BaC2 (space group C2/c, No. 15) by HSEsol => computed band gap 3.16 eV
Ta3MoN4 (space group P2/m, No. 10), (110) face, 12.5 Å thick by HSE06 hybrid DFT => computed band gap 0.00 eV
BaCuSeF (space group P4/nmm, No. 129), (100) face, 8.3 Å thick by r2SCAN meta-GGA => computed band gap 1.88 eV; vs experiment: BaCuSeF (P4/nmm): band gap 3.0 eV (298 K, bulk sample, undoped)
W4Al3InO16 (space group P-1, No. 2) by DFT (PBEsol) => computed band gap 0.00 eV
ZrGe3 (space group Cmcm) by HSE06 hybrid DFT => computed band gap 0.00 eV
LaRhAsO (space group P4/nmm, No. 129), (100) face, 8.2 Å thick by HSE06 hybrid DFT (remark: doubtful) => computed band gap 0.36 eV
MgCu5 (space group C2/m) by HSEsol => computed band gap 0.00 eV
alpha-GaBr2 (space group Pnna), (001) surface, 5.0 Å film by r2SCAN meta-GGA => computed band gap 3.81 eV
Cd4Zn2Se5Te (space group Cm, No. 8) by HSE06 hybrid DFT => computed band gap 1.57 eV
Sc5AuAl4 (space group P4/mmm, No. 123), (110) face, 9.5 Å thick by HSE06 hybrid DFT => computed band gap 0.00 eV
AgSnCrSe3 (space group Cmcm, No. 63), (010) face, 14.4 Å thick by r2SCAN meta-GGA => computed band gap 0.00 eV
Cs4Se2TeS3 (space group P1) by HSE06 hybrid DFT => computed band gap 1.84 eV
BaMn2Bi2 (space group I4/mmm, No. 139), (100) face, 9.1 Å thick by HSE12 (remark: not the ground state) => computed band gap 0.00 eV
MgHgZn2Te2Se2 (space group C2) by HSE06 hybrid DFT => computed band gap 1.78 eV
HgZn3S4 (space group Amm2) by PBEsol+D3 => computed band gap 1.04 eV
BaSrCdAs2 (space group Cmc21, No. 36) by HSEsol => computed band gap 1.12 eV
Sc2Mo2B3 (space group P-1, No. 2) by HSE06 hybrid DFT => computed band gap 0.00 eV
Hf3Cr2N5 (space group I4/mmm, No. 139), (110) face, 8.8 Å thick by r2SCAN meta-GGA => computed band gap 0.00 eV
LuB12 (space group Fm-3m, No. 225) by DFT-LDA => computed band gap 0.00 eV; vs experiment: band gap 0 eV (a metal, no gap)
HfZrCS (space group R3m), (11-20) surface, 8.4 Å film by r2SCAN+rVV10 => computed band gap 0.00 eV
Zr2WGe2 (space group P4/mbm), (100) surface, 13.6 Å film by BLYP => computed band gap 0.00 eV
BaAl2S4 (space group I422, No. 97), (100) face, 15.3 Å thick by DFT (PBEsol) => computed band gap 3.53 eV; vs experiment: bulk BaAl2S4 (cubic, Pa-3): band gap 4.1 eV
Hg2ZnO3 (space group Cmc21, No. 36), (100) face, 5.3 Å thick by HISS => computed band gap 3.59 eV
Mg4Pt2PdAu (space group R-3m), (10-10) surface, 5.2 Å film by HSE06 hybrid DFT => computed band gap 0.00 eV
BaIn6Al2 (space group P4/mmm, No. 123) by r2SCAN meta-GGA => computed band gap 0.00 eV
TaWN2 (space group P3m1, No. 156), (11-20) face, 6.0 Å thick by HSE03 (remark: doubtful: the cells may differ in a second way, such as a distortion that only some of them made, so their differences needn't come from the stated change) => computed band gap 0.00 eV
PdAl (space group P213), (110) surface, 13.7 Å film by HSE06 hybrid DFT => computed band gap 0.00 eV
InGaSSe2 (space group R3m, No. 160), two-dimensional crystal, N = 2 layers by HSEsol (remark: doubtful: the run may have ended in a false, metastable or unconverged electronic or spin state) => computed band gap 0.24 eV
VNiGe (space group P21/m, No. 11) by PBEsol+DMFT => computed band gap 0.00 eV
ScTi2N2 (space group Immm, No. 71), (100) face, 9.3 Å thick by DFT-LDA => computed band gap 0.00 eV
HgZn4S2Te3 (space group Cm, No. 8), (010) face, 6.2 Å thick by HSE06 hybrid DFT => computed band gap 2.48 eV
Pd3PtGe2 (space group C2/c, No. 15), (001) face, 7.6 Å thick by r2SCAN meta-GGA => computed band gap 0.00 eV